DFT results

Calculations on wurtzite-kesterite Ag2ZnSnS4 with DFT-HSE06 yield a volume of 23 Å3/atom.
With AM05, we obtain for VRuO4 in Cmmm (at the lattice parameters of TaRuO4) (remark: doubtful: the cell isn't fully relaxed) a DOS within ~0.2 eV of EF of 0.991 states/eV per atom, a spin polarization around the Fermi energy of 37.13 % and a largest local spin magnetic moment μ_spin of 0.634 μ_B.
With PET-OMAD-S (machine-learned potential), we obtain for LaCN2F in Cmcm (remark: without LO-TO splitting) a top zone-centre optical mode of 2030 cm-1.
With DFT-PBEsol, we obtain for LiGaTe2 in P-4m2 a GH of 12.23 GPa, a Young's modulus (Voigt–Reuss–Hill average) of 32.49 GPa, a single-crystal elastic constant C11 of 66.66 GPa, a single-crystal elastic constant C12 of 11.46 GPa and a single-crystal elastic constant C13 of 22.18 GPa.
With optB88-vdW, we obtain for Ta6AgAu3 in Amm2 (remark: doubtful: it includes the strain energy of another functional's geometry) a mixing energy relative to Ta3Au2 and Ta3Ag2 in the I4/mmm structure of -5.277 meV per atom.
Calculations on YAgTe2 in P3m1 with DFT-PBEsol (remark: without LO-TO splitting) yield a top zone-centre optical mode of 173 cm-1.
With EV93, we obtain for Si2N2O in Cmc21 (-4.5% biaxial strain in the (010) plane, other dimensions held) a calculated E_gap of 6.5 eV.
With DFT-PBEsol, we obtain for Ga3BP4 in Amm2 a compression modulus of 97 GPa.
Calculations on Sr2N2Cl in C2/c ((001) biaxial strain, ε = -3%) with DFT-HSE06 yield a volume of 19 Å3/atom.
Calculations on FePt2 in C2/m with DFT-r2SCAN yield a volume of 14 Å3/atom.
With BLYP, we obtain for Li6PO5Cl in F-43m a calculated E_gap of 5.8 eV.
With DFT-PBEsol, we obtain for Ta2V4C3N3 in P3m1 (remark: doubtful: two programs disagree under PBEsol) an enthalpy of formation of -0.8 eV per atom.
With DFT-r2SCAN, we obtain for TaMoAu2 in Pmmm (at the lattice parameters of TaMoIr2) an avg. NN distance rNN of 2.762 Å and an average nearest-neighbor distance at the 12-coordinate Au site of 2.785 Å.
With SOGGA, we obtain for Au2AgZn in P4/mmm a compression modulus of 152 GPa.
Calculations on OsSi4P4 in P1 (uniaxial strain ε = +1.5% along [010]) with DFT-r2SCAN yield an a-axis lattice constant of 4.953 Å, a unit cell dimension b of 5.722 Å, a cell parameter along the c axis of 6.181 Å, a mass per unit volume of 4.623 g/cm^3, an avg. NN distance rNN of 2.278 Å and a d_min(P–first shell) of 2.232 Å.
Calculations on zinc-blende HgSe in F-43m with DFT-r2SCAN yield a volume of 30 Å3/atom. When it is measured, the volume is 28.15 Å³/atom (diffraction).
Calculations on Ag5Cu3 in P4/mmm (+0.75% uniaxial strain along [110]) with DFT-HSE06 yield a volume of 16 Å3/atom.
With mBEEF, we obtain for La3In2Ga in P-3m1 (uniaxial strain ε = +1.5% along [11-20]) a DOS within ~0.2 eV of EF of 0.581 states/eV per atom.
With DFT-r2SCAN, we obtain for SnNb2O6 in C2/c a volume of 13 Å3/atom. When it is measured, the volume is 12.87 Å³/atom (diffraction).
With TASK, we obtain for CsAs in Cmcm a DOS within ~0.2 eV of EF of 0.455 states/eV per atom.
With DFT-r2SCAN, we obtain for Nb2Ge3 in I4/mmm a DOS within ~0.2 eV of EF of 0.470 states/eV per atom, a direction-averaged Drude plasma frequency of 3.836 eV, an ab-plane unscreened plasma frequency of 3.077 eV, a Drude plasma frequency for light polarized along c of 5.021 eV, a (ρλ)_avg over directions of 18.30 10⁻¹⁶ Ω m² and a resistivity–mean free path product in the basal plane of 23.96 10⁻¹⁶ Ω m².
With DFT-r2SCAN, we obtain for Ga5AlN4P2 in P3m1 a DOS within ~0.4 eV of EF of 0.049 states/eV per atom.
With DFT-r2SCAN, we obtain for RbSnH2 in C2 an electron effective mass of 0.44 mₑ.
Calculations on MgNbCu4 in F-43m with DFT-r2SCAN yield a DOS within ~0.2 eV of EF of 0.731 states/eV per atom.